{"formula": "MoN", "sg": "P6_3/mmc, #194", "xc": "DFT-r2SCAN", "shear modulus G [GPa]": 227, "elastic modulus [GPa]": 567, "experiment": "MoN (P63mc): shear modulus = 190 GPa (ultrasonic sound velocities)"}